Computed values

PET-OMat-S (machine-learned potential) predicts that CdCu2SiSe4 (Pmn2_1) (under uniaxial strain of +2% in the [100] direction) has a V/N of 23.2 A^3/atom. TM gives GaBAs2 (P3m1) (+2.4% biaxial strain in the (0001) plane) a V/N of 18.4 A^3/atom. rVV10 gives Zn3Cd2BeTe6 (P3m1) a V/N of 30.9 A^3/atom. PBEsol gives Ta2Fe3Mn (R-3m) (remark: doubtful) a V/N of 12.4 A^3/atom. PBEsol predicts that LuCsSSe (R3m) has a V/N of 28.5 A^3/atom. HSE06 predicts that MoNi (Pmma) has a V/N of 12.7 A^3/atom. LDA predicts that B19 PdTi (Pmma) has a V/N of 14.7 A^3/atom. In experiments on PdTi (Pm-3m), the volume is 16.08 Å³/atom (diffraction). vdW-DF3-opt2 predicts that SnCaS2 (P4/nmm) (relaxed from the Pmn2_1 phase) has a V/N of 23.7 A^3/atom.